DFT results

Task: estimate the r²SCAN result for the (0 0 1) face of Sr2CaMg4Be2N6 in Cm (remark: perhaps lowered by a distortion).
Answer: γ_surf 1.3 J/m^2

Task: estimate the r²SCAN result for Rh2CuAuZn2Ge in I4mm.
Answer: density ρ 11.51 g/cc, energy relative to competing phases 60 meV atom⁻¹, E_coh 3.91 eV per atom and electronic density of states at the Fermi level N(EF) 0.37 per eV per atom

Task: estimate the r²SCAN result for a neutral Ti vacancy in TiSn4Ge3O12 in R-3 (Ti-rich).
Answer: defect formation enthalpy ΔHf 11.1 eV

Task: estimate the r²SCAN result for IrMo2O6 in P42/mnm.
Answer: formation energy -1.7 eV per atom

Task: estimate the r²SCAN result for monoclinic InGaO3.
Answer: atomic volume 12 Å³/atom
Measurements on InGaO3 (P63/mmc) find a volume of 11.42 Å³/atom (diffraction).

Q: What does r²SCAN give for an interstitial H atom (H_i) in rock-salt ErSb in Fm-3m (remark: 4f moments left out)?
A: The H binding energy (one added atom) is -1.06 eV, the lattice volume expansion due to a single hydrogen interstitial is -1.2 Å3 and the change in total magnetic moment of the cell on adding one H atom is 0.00 μ_B.

Q: What does r²SCAN give for YNi4Ga in Cmmm?
A: The density ρ is 7.90 g/cc, the energy relative to competing phases is -28 meV atom⁻¹, the E_coh is 4.73 eV per atom and the electronic density of states at the Fermi level N(EF) is 0.47 per eV per atom.

Q: What does r²SCAN give for Ag3BeGaSnO6 in P-6c2 (NSP calculation)?
A: The atomic volume is 12 Å³/atom.

Task: estimate the HSE06 result for Li2AgI3 in Cmc21.
Answer: formation energy -1.1 eV per atom

Q: What does r²SCAN give for La2SmO3I3 in Cmme?
A: The density ρ is 5.85 g/cc and the energy relative to competing phases is 4 meV atom⁻¹.

Q: What does r²SCAN give for the (001) surface of YBiSc2(BO3)4 in P1?
A: The γ_surf is 0.8 J/m^2.

Q: What does r2SCAN+rVV10 give for the (0 0 1) face of CuAu-ordered CuAlSe2?
A: The γ_surf is 0.5 J/m^2.

Q: What does HSE06 give for Hf3N4 in Imma?
A: The calculated direct gap Eg^dir is 2.06 eV and the calculated energy gap including spin-orbit interaction is 1.89 eV.
Measurements on Hf3N4 (I-43d) find a band gap of 1.8 eV (at an unstated temperature, by x-ray absorption and emission). Measurements on Hf3N4 (cubic (c-Hf3N4), I-43d) find a band gap of 1.8 eV.

Q: What does HSE06 give for Na4V2O7 in P212121?
A: The calculated band gap is 5.3 eV.

Task: estimate the HSE06+D3 result for Cs4Ca3As2S2 in Cccm.
Answer: calculated direct gap Eg^dir 2.78 eV, calculated energy gap including spin-orbit interaction 2.68 eV, density ρ 3.71 g/cc and energy relative to competing phases 75 meV atom⁻¹

Task: estimate the r²SCAN result for SiSe2 in P21/c.
Answer: magnetic moment per atom 0.0 μB/atom